r2SCAN predicts that RbBr (space group R3m, rhombohedral) has an incompressibility of 14 GPa. When RbBr (Fm-3m) is measured, the bulk modulus is 13.7 GPa (295 K, average of room-temperature measurements in Landolt-Börnstein). PBEsol predicts that Nb$_{2}$C (space group P$\bar{3}$m1, trigonal) has an incompressibility of 234 GPa. PET-OMat-S (machine-learned potential) gives stannite InZn$_{2}$CuS$_{4}$ an incompressibility of 67 GPa. PBEsol gives VAl$_{2}$O$_{5}$ (space group Cmcm, orthorhombic) an incompressibility of 196 GPa. r2SCAN gives cubic inverse perovskite Ca$_{3}$GeO an incompressibility of 64 GPa. rVV10 predicts that SrS$_{2}$O$_{6}$ (space group R3, rhombohedral) has an incompressibility of 10 GPa. PBEsol gives RhMg$_{2}$Ca$_{8}$ (space group C2/m, monoclinic) an incompressibility of 24 GPa. PET-OMat-S (machine-learned potential) gives GaAl$_{3}$Pd$_{10}$Mg$_{2}$ (space group Amm2, orthorhombic) an incompressibility of 130 GPa. PBEsol predicts that HfLi2Au2Hg (space group Cm) has an incompressibility of 70 GPa. PET-MAD-S 1.6 (machine-learned potential) gives Cd$_{2}$Zn$_{2}$Fr$_{4}$Sb$_{3}$As (space group Imm2, orthorhombic) an incompressibility of 23 GPa. PBEsol gives CaCuBi (space group F-43m) an incompressibility of 55 GPa. Stillinger-Weber (force field) gives Hg$_{4}$CdSe$_{3}$STe (space group C222$_{1}$, orthorhombic) an incompressibility of 52 GPa. r2SCAN gives Bi$_{2}$Mg$_{4}$Ba$_{4}$SbAsH$_{4}$ (space group Pm, monoclinic) an incompressibility of 33 GPa. MACE-MPA-0 (machine-learned potential) gives ordered Zn$_{0.5}$Hg$_{0.5}$Se (space group Cm, monoclinic) an incompressibility of 47 GPa. rVV10 predicts that PtGeS2Se (space group C2/m) has an incompressibility of 32 GPa. PBEsol gives quaternary Heusler CoFeCrGe an incompressibility of 242 GPa. PET-OMat-S (machine-learned potential) gives Al$_{4}$Ag$_{5}$ (space group I4/mmm, tetragonal) an incompressibility of 89 GPa. MACE-MPA-0 (machine-learned potential) predicts that LiNaK$_{4}$B$_{2}$P$_{4}$ (space group Cm, monoclinic) has an incompressibility of 23 GPa. EAM (force field) gives PdCu2Au2 (space group C2/m) an incompressibility of 148 GPa. PET-OMat-S (machine-learned potential) gives Al$_{2}$Ga$_{8}$RhIr (space group I422, tetragonal) an incompressibility of 94 GPa. PBEsol gives Zr6InC (space group R-3) an incompressibility of 107 GPa. PET-OMat-S (machine-learned potential) predicts that Co$_{3}$FeB$_{4}$ (space group Pm, monoclinic) has an incompressibility of 291 GPa. PBEsol predicts that Li4NpO5 (space group I4/m) has an incompressibility of 89 GPa. r2SCAN predicts that HgZn$_{2}$MgSTe$_{3}$ (space group Amm2, orthorhombic) has an incompressibility of 47 GPa. r2SCAN gives Al$_{2}$LaCaSi$_{2}$ (space group C2/m, monoclinic) an incompressibility of 67 GPa. PBEsol gives LaNiBi (space group F-43m) an incompressibility of 81 GPa. SevenNet-0 (machine-learned potential) gives CdMn$_{3}$Mg$_{4}$S$_{4}$Te$_{4}$ (space group Cm, monoclinic) an incompressibility of 44 GPa. r2SCAN predicts that Al$_{4}$Fe$_{5}$Si (space group P4/mmm, tetragonal) (remark: doubtful: it relaxed to a cell whose proportions differ from the given one's by over 8%) has an incompressibility of 102 GPa. MACE-MPA-0 (machine-learned potential) gives WTa$_{3}$B$_{4}$ (space group Cm, monoclinic) an incompressibility of 364 GPa. PET-OMAD-S (machine-learned potential) predicts that Zr3Te2Se (space group R32) has an incompressibility of 105 GPa. r²SCAN+D3(BJ) predicts that ZrSi$_{3}$S$_{8}$ (space group P$\bar{3}$m1, trigonal) has an incompressibility of 42 GPa. PBEsol gives CdBe$_{4}$Te$_{5}$ (space group I$\bar{4}$m2, tetragonal) an incompressibility of 56 GPa.